{"compound": "2H-WTe2", "space_group": "#194", "system": "substitutional cerium impurity at the tungsten site, site fraction 1/8", "method": "MN15", "remark": "doubtful", "calculated widest gap near the Fermi level [eV]": 1.271, "calculated gap between filled and empty levels [eV]": 1.271, "measured": "WTe2 (1T' monolayer, Pmn21): band gap = 0.06 eV (monolayer, film, ARPES)"}
{"compound": "Ta5NbMo6", "space_group": "Immm", "system": "(001) surface, 6.8 Å film", "method": "DFT (PBEsol)", "density of states within about 0.2 eV of the Fermi level [states/eV per atom]": 1.083}
{"compound": "SrPtAs", "space_group": "#109", "system": "(110) slab, d_slab = 13.6 Å", "method": "r2SCAN meta-GGA", "work function [eV]": 3.6}
{"compound": "FeCoNi6B4", "space_group": "#38", "method": "r2SCAN meta-GGA", "magnetic moment [μB/atom]": 0.3}